We ran GGA-PBEsol on ordered Mg₀.₂₅Zn₀.₇₅O in P4̄m2, no. 115 (+1.5% uniaxial strain along [110]) and found that its average lateral strain is -0.650 %.

We ran GGA-PBE on the manganese aluminum telluride MnAl₂Te₄ in Fmm2, no. 42 (-0.8% biaxial strain in the (001) plane) and found that its largest single-site spin moment (m_max) is 4.584 μ_B.

When B20 NiSi in P213 is calculated with GGA-PBEsol, the average volume per atom is 11.2 A^3/atom. Measurements on NiSi (Pnma) find a volume of 12.15 Å³/atom (diffraction).

When W₃NbCN₃ in Cm, no. 8 is calculated with GGA-PBEsol, the formation energy per atom is -0.58 eV/atom.

When W5Si3 in I4/mcm (+1% uniaxial strain along [001]) is calculated with GGA-PBEsol, the average lateral strain is -0.257 %.

When KAs4O6I in P6/mmm (+1.5% biaxial strain in the (0001) plane, other dimensions held) is calculated with GGA-PBEsol, the electron effective mass is 0.36 m0.

We ran GFN1-xTB (tight binding) on NbSi₅C₆ in P3m1, no. 156 (remark: without LO-TO splitting) and found that its highest Γ-point phonon frequency is 825 cm-1.

We ran GGA-PBEsol on a two-dimensional crystal of ordered Hf₀.₅Ti₀.₅SSe (+1.5% uniaxial strain along a shortest lattice vector) and found that its calculated minimum direct energy gap is 0.182 eV.

When ordered Hf₀.₅Ti₀.₅N in Pmmn, no. 59 is calculated with DFT-LDA, the DOS near EF (about ±0.2 eV) is 0.376 states/eV per atom.

When Sr₂OCl₂ in Cmmm, no. 65 is calculated with GGA-PBE, the average volume per atom is 24.9 A^3/atom.

When Na2TaNbO6 in P4/mmm is calculated with GGA-PBEsol, the average volume per atom is 12.3 A^3/atom.

We ran PET-OMat-S (machine-learned potential) on intermetallic PtNiCu₂Al₄ in Pmmm, no. 47 (-3% biaxial strain in the (001) plane) and found that its average volume per atom is 13.2 A^3/atom.

When Cd2SnS2Se in P3m1 is calculated with GGA-PBE, the formation energy per atom is -0.43 eV/atom.

We ran GGA-PBE on ordered Sn₀.₂₅Si₀.₇₅ in P4̄m2, no. 115 and found that its average volume per atom is 23.9 A^3/atom.

We ran GGA-PBE on the lithium chromium indium fluoride LiCr₂InF₈ in I422, no. 97 (-2.4% biaxial strain in the (001) plane) and found that its electron effective mass is 0.73 m0.

We ran MACE-MPA-0 (machine-learned potential) on the beryllium cobalt oxide Be₅CoO₆ in Cm, no. 8 (remark: not the ground state) and found that its bulk modulus B0 is 165 GPa.

We ran PET-OMat-S (machine-learned potential) on ordered CdS₀.₅Se₀.₅ in P4̄m2, no. 115 (+1.5% biaxial strain in the (001) plane) and found that its average volume per atom is 28.2 A^3/atom.

We ran WC on ordered Sn₀.₂Si₀.₈C in R3m, no. 160 (remark: doubtful: it includes the strain energy of another functional's geometry) and found that its formation energy per atom is 0.05 eV/atom.

We ran WC on body-centered cubic Ta and found that its DOS near EF (about ±0.2 eV) is 1.314 states/eV per atom and its average band velocity magnitude at EF is 6.111 10⁵ m/s.

When a sheet of WMoTe4 is calculated with DFT-LDA, the calculated band gap Eg is 1.17 eV.

We ran GGA-PBEsol on RbSn2P3O12 in R-3 (+1.6% uniaxial strain along [0001], other dimensions held) (remark: doubtful) and found that its directional harmonic mean hole mass ⟨1/mh*⟩⁻¹ is 7.724 m0.

When the zinc oxide ZnO in F4̄3m, no. 216 (-3% uniaxial strain along [111]) is calculated with Tersoff (force field), the lowest ω_opt(Γ) (< 0 if imaginary) is 659.2 cm-1.

When ilmenite-type MnGeO3 in R-3 (+2.4% biaxial strain in the (0001) plane) is calculated with GGA-PBEsol, the strain perpendicular to the (0001) plane is -2.140 %.

We ran GGA-PBE on TaGaCGe in P3m1, no. 156 (-1% biaxial strain in the (0001) plane) and found that its length of lattice vector a is 3.315 angstrom, its unit-cell parameter c is 14.51 angstrom, its theoretical density is 8.065 g cm⁻³, its average nearest-neighbor distance ⟨dNN⟩ is 2.214 angstrom, its shortest bond length from Ga to its first coordination sphere is 1.979 angstrom and its largest Ga–ligand distance in the first coordination shell is 2.644 angstrom.

When ordered Cd₀.₅Hg₀.₅S₀.₅Te₀.₅ in P3m1, no. 156 (-1.5% biaxial strain in the (0001) plane) is calculated with GGA-PBE, the elastic strain energy is 3.143 meV per atom and the ⟨σ∥⟩ (tension positive) is -1.062 GPa.

When Nb₄HfC₂N₃ in R3m, no. 160 (at 8 GPa) is calculated with GGA-PBEsol, the calculated band gap Eg is 0.00 eV.

We ran GGA-PBE on ordered W₀.₂₅Mo₀.₇₅STe in Pm, no. 6 (-1.5% biaxial strain in the (001) plane) and found that its directional harmonic mean hole mass ⟨1/mh*⟩⁻¹ is 1.996 m0.

We ran PBE0 on ordered GaTe₀.₅Se₀.₅ in P3̄m1, no. 164 (+1.5% uniaxial strain along [1-100]) and found that its calculated minimum direct energy gap is 1.689 eV. Experimentally, GaTe0.5Se0.5 (alloy, monoclinic, C2/m) has a band gap of 1.8 eV (nanostructure, photoluminescence).

When the potassium vanadium oxide K₅VO₄ in Pmmn, no. 59 is calculated with PBE+U, the net magnetic moment μ is 0.20 Bohr magnetons per atom.

We ran GGA-PBEsol on intermetallic TaMoCo₆ in P6̄m2, no. 187 (-2.25% biaxial strain in the (0001) plane) and found that its average volume per atom is 10.9 A^3/atom.

When ordered CdTe₀.₂₅S₀.₂₅Se₀.₅ in P3m1, no. 156 (+1.5% biaxial strain in the (0001) plane) is calculated with PET-MAD-S 1.6 (machine-learned potential), the average volume per atom is 29.9 A^3/atom.

When NbW3S4Se4 in Pm (+0.75% uniaxial strain along [010]) is calculated with r2SCAN+D3(BJ), the length of lattice vector a is 5.654 angstrom, the b-axis lattice constant is 3.300 angstrom, the unit-cell parameter c is 12.64 angstrom, the theoretical density is 7.661 g cm⁻³, the average nearest-neighbor distance ⟨dNN⟩ is 2.450 angstrom and the shortest bond length from Nb to its first coordination sphere is 2.435 angstrom.